First-principles data

PtS4Sn in No. 164 / LDA / calculated smallest direct gap: 1.178 eV
ordered GaTe0.5Se0.5 in No. 160 / HSE03 / calculated smallest direct gap: 0.806 eV [experiment: GaTe0.5Se0.5 (alloy, monoclinic, C2/m): band gap = 1.8 eV (nanostructure, photoluminescence)]
SeTeW in No. 187 / vdW-DF2 / calculated smallest direct gap: 0.146 eV
B2InN4Y in No. 8, P = 5 GPa / HSE06@PBE / calculated smallest direct gap: 1.895 eV
ordered In0.5Ga0.5AlSe3 in No. 6 / GW (G₀W₀@PBEsol) / calculated smallest direct gap: 1.821 eV
ordered CdS0.5Se0.5 in No. 8 / HSE06@PBE / calculated smallest direct gap: 1.667 eV
ordered ZrSnS3.5Se0.5 in No. 156, P = 2 GPa / HSE06@PBE / calculated smallest direct gap: 2.148 eV
Sb3InSe2Te4, sheet, +0.75% uniaxial strain in its plane, at right angles to a shortest lattice vector / HSE06@PBE / calculated smallest direct gap: 1.356 eV